Simulation summary

With r2SCAN meta-GGA, we obtain for Tl2Mn2SnS6 in C2/m a local magnetic moment on Mn of 3.81 μ_B and a local magnetic moment on Sn of 0.04 μ_B. Calculations on Sc3CoRh2 in P4/mmm with r2SCAN meta-GGA yield a local magnetic moment on Co of 1.24 μ_B and a local magnetic moment on Rh of 0.04 μ_B. With r2SCAN meta-GGA, we obtain for Cr2Ni3Rh4 in C2/m a local magnetic moment on Cr of 2.66 μ_B. Calculations on bilayer manganite Sr2LaMn2O7 with r²SCAN+U yield a local magnetic moment on Mn of 3.05 μ_B. In the lab, it shows an ordered moment of 2.63 μB (bilayer Ruddlesden-Popper, tetragonal, type-A AFM, for Mn, 20 K, single crystal neutron diffraction). With r2SCAN meta-GGA, we obtain for Y5Al2Sb in I4/mcm a local magnetic moment on Sb of -0.04 μ_B. Calculations on Ca4AgO5 in I4/m with r2SCAN meta-GGA yield a local magnetic moment on Ag of 0.05 μ_B. With r²SCAN+rVV10, we obtain for K3NpTi2Te6 in C2/m a local magnetic moment on Np of 3.79 μ_B and a local magnetic moment on Ti of 0.99 μ_B. Calculations on MnPaSi2O8 in I-4m2 with r²SCAN+U yield a local magnetic moment on Mn of 3.73 μ_B. Calculations on EuP5O14 in P21/c with r2SCAN meta-GGA yield a local magnetic moment on Eu of 5.94 μ_B. With r2SCAN meta-GGA, we obtain for Ag6TiF12 in R-3 a local magnetic moment on Ag of 0.22 μ_B. With r2SCAN meta-GGA, we obtain for Sr6NiIn2 in P21/c a local magnetic moment on Ni of -0.06 μ_B and a local magnetic moment on In of -0.09 μ_B. With r2SCAN meta-GGA, we obtain for Li3Ce2MnS6 in C2/m a local magnetic moment on Ce of 0.60 μ_B and a local magnetic moment on Mn of 4.40 μ_B. With r²SCAN+rVV10, we obtain for Cs2CrAs2 in Ibam a local magnetic moment on Cr of 2.65 μ_B and a local magnetic moment on As of -0.23 μ_B. Calculations on Tl3MoF7 in Cm with r²SCAN+U yield a local magnetic moment on Mo of 1.17 μ_B. With r²SCAN+rVV10, we obtain for LiCl2F8 in C2/c a local magnetic moment on Cl of 0.11 μ_B. Calculations on BaWF7 in P21/c with r²SCAN+U yield a local magnetic moment on W of 0.43 μ_B.